[GW (G₀W₀@PBE)] tetragonal PbTiO3 (P4mm), +0.8% uniaxial strain along [001] (remark: doubtful: the step to a band edge, which was taken from another method's bands, may not hold here): calculated band gap = 3.81 eV
[DFT (r2SCAN)] tetragonal O6 Ru1 Sr2 Zr1 (I4/m, #87), uniaxial [001] strain of +2.4%: magnetic moment = 0.20 μB/atom
[GFN1-xTB (tight binding)] body-centered cubic wolfram: volume = 17.1 Å³/atom [measured: volume = 15.85 Å³/atom (diffraction)]
[DFT-PBE] ordered In0.75Ga0.25Se, free-standing 2D crystal, strained +1% along both in-plane axes (remark: doubtful): electron affinity = 4.33 eV
[HSE06@PBE] K2ReI6 (Fm-3m) (remark: not the ground state): largest spin moment on one atom = 2.175 μB
[MACE-MPA-0 (machine-learned potential)] tetragonal Co1 Fe3 Mn2 Ni4 (P4mm, #99): elastic constant C44 = 120.8 GPa, Poisson's ratio (Hill average) = 0.255, longitudinal speed of sound in a polycrystal = 5.305 km/s, transverse speed of sound in a polycrystal = 3.042 km/s, elastic Debye temperature = 446.1 K
[RPBE+U] rutile (titania), at p = 4.5 GPa: hole mass (harmonic mean over directions) = 2.205 m_e [measured: TiO2 (anatase, I41/amd) at ambient pressure: hole mass = 0.8 m_e]
[MACE-MPA-0 (machine-learned potential)] Zn7S4Se3 (R3m), +1.2% biaxial strain in the (0001) plane: volume = 22.1 Å³/atom
[PBE+D3(BJ)] orthorhombic silicon diphosphide (Pbam, #55), sheared by +4.5% between the [010] and [001] axes: hole mass (harmonic mean over directions) = 0.393 m_e, energy relative to the unstrained cell = 2.101 meV/atom, shear stress = 0.722 GPa
[DFT (r2SCAN)] tetragonal bismuth tetroxide (P42/mnm, #136), at p = 8 GPa: density of states within about 0.2 eV of the Fermi level = 0.334 states/eV per atom
[PBE+D3(BJ)] AlB7P8 (P-6m2): formation energy = 0.14 eV/atom
[DFT (LDA)] monoclinic Cr1 Mo1 Sb4 (P2/m, #10): density of states within about 0.4 eV of the Fermi level = 0.870 states/eV per atom, largest spin moment on one atom = 2.379 μB